Calculated properties

We ran DFT-PBEsol on cubic HfO2 [Fm-3m] and found that its total-energy difference E − E_P42/nmc is 23.00 meV/atom.

We ran SevenNet-l3i5 (machine-learned potential) on a 2D sheet of ordered In0.5Ga0.5Se and found that its average two-dimensional elastic modulus E2D is 39.84 N/m.

We ran DFT-PBEsol on MgSnSiO5 [Amm2] (+2.4% uniaxial strain along [001]) and found that its electron effective mass m* is 0.35 m_0.

When Hf2MoMnAl2 [Amm2] (+2% biaxial strain in the (010) plane) is calculated with DFT-PBE, the magnetic moment per atom is 0.21 μ_B/atom.

When a 2D sheet of ZrSSe (ε_biax = +3% in plane) is calculated with DFT-r2SCAN, the average nearest-neighbor distance is 2.637 Å, the vertical height h between the lowest and highest atoms is 2.889 Å, the shortest center-to-vertex distance in the Zr coordination polyhedron is 2.593 Å and the maximum distance from Zr to its first-shell neighbors is 2.725 Å.

When orthorhombic aluminum oxide (Al3O4) [Imma] (at 1.5 GPa) is calculated with DFT-PBE, the N(E) within ~0.4 eV of EF is 0.175 states/eV per atom.

When tetragonal potassium lithium telluride (KLiTe) [P4/nmm] (+2% isotropic strain within the (001) plane) is calculated with SevenNet-l3i5 (machine-learned potential), the elastic strain energy is 2.331 meV/atom and the average in-plane stress (tensile positive) is 0.598 GPa.

We ran DFT-PBE on monoclinic gallium aluminum oxide (GaAlO3) [Cm] (+0.8% isotropic strain within the (001) plane) and found that its electron effective mass m* is 0.30 m_0.

When orthorhombic intermetallic TiTaCoAl3 [Amm2] (+1.5% isotropic strain within the (010) plane) is calculated with DFT-r2SCAN, the volume per atom is 14.9 Å³ per atom.

We ran DFT-PBEsol on tetragonal intermetallic IrRh2Sn [I4/mmm] (+3.6% [001] uniaxial strain, lateral dimensions fixed) and found that its calculated band gap Eg is 0.00 eV.

We ran optB88-vdW on 1T-TiSe2 [P-3m1] (remark: without LO-TO splitting) and found that its highest phonon wavenumber at q = 0 (without LO–TO splitting) is 282 cm-1.

We ran DFT-PBEsol on B2 YRh and found that its volume per atom is 19.3 Å³ per atom. As measured, it has a volume of 19.77 Å³/atom (diffraction).

We ran DFT-PBE on orthorhombic bismuth niobium oxide (BiNbO4) [Cmmm] and found that its directional harmonic mean hole mass ⟨1/mh*⟩⁻¹ is 0.346 m_0.

We ran WC on BaSrHf2O6 [Amm2] and found that its calculated lowest direct band-gap energy E_dir is 3.829 eV.

When rhombohedral ordered Ge1.5Si1.5N4 [R-3m] (+1.5% isotropic strain within the (0001) plane) is calculated with DFT-PBE, the out-of-plane strain ε⊥ for the (0001) orientation is -0.381 %.

We ran DFT-r2SCAN on trigonal ordered Hg0.5Zn0.5S0.75Se0.25 [P3m1] and found that its calculated lowest direct band-gap energy E_dir is 0.705 eV.